At the GGA-PBEsol level, PtCoAl₄ (space group P4/mmm) (remark: without LO-TO splitting) shows an ω_max(Γ) of 412 cm-1.
According to GGA-PBEsol, Ir₅Ni₃Ge₄ (space group Pmm2) has an electronic density of states near the Fermi level (within about 0.4 eV) of 0.580 states/eV per atom.
According to GGA-PBEsol, Li2InScO4 (space group P-3m1) (remark: without LO-TO splitting) has an ω_max(Γ) of 911 cm-1.
At the GGA-PBE level, Ba₃TiO₅ (space group I4/mcm) ((110) biaxial strain, ε = +1%) shows a ΔE vs. the undeformed cell of 1.184 meV per atom and a mean in-plane normal stress in the tension-positive convention of 1.161 GPa.
According to rev-vdW-DF2, TiSn (space group P63/mmc) has an electronic density of states near the Fermi level (within about 0.2 eV) of 0.463 states/eV per atom and a ⟨v_F⟩ of 2.525 10⁵ m/s.
According to r²SCAN, SnSi3O8 (space group Cmmm) has a V/N of 8.8 Å³ per atom.
At the GGA-PBEsol level, MgCdS2 (space group I-42d) shows a V/N of 23.6 Å³ per atom.
At the GGA-PBEsol level, PdTe2 (space group P-3m1) (+2.4% biaxial strain in the (0001) plane) shows a strain perpendicular to the (0001) plane of -2.849 %.
According to GGA-PBEsol, a 2D sheet of GeSb₂Te₄ has an IP of 4.83 eV.
At the PET-OMAD-S (machine-learned potential) level, MgN2 (space group I4/mmm) (remark: without LO-TO splitting) shows an ω_max(Γ) of 1488 cm-1.
At the GGA-PBEsol level, CdSiBi₂ (space group P4̄m2) (remark: doubtful) shows a ⟨v_F⟩ of 5.817 10⁵ m/s.
As measured, unstrained Ta2O5 (Pmmm) has a volume of 12.73 Å³/atom (diffraction). According to MACE-MPA-0+D3(BJ) (machine-learned potential), Ta₂O₅ (space group Pmmn) ((010) biaxial strain, ε = -1%) has a V/N of 13.9 Å³ per atom.
At the GGA-PBEsol level, Au₂CuSn₃ (space group Cm) ((010)-plane biaxial strain: -3%, cell clamped out of plane) (remark: doubtful) shows an electronic density of states near the Fermi level (within about 0.4 eV) of 0.344 states/eV per atom.
At the GGA-PBEsol level, ordered Mg₀.₄Zn₀.₆O (space group Cm) shows an average electron effective mass of 0.24 mₑ.
According to GGA-PBEsol, FeMnPdNi (space group Pmmm) (remark: doubtful) has an electron spin polarization in an energy window around E_F of -41.02 %.
According to PET-OMat-S (machine-learned potential), ZrTiAs2 (space group P3m1) (P3m1 order with 23% unlike pairs) has a V/N of 19.0 Å³ per atom.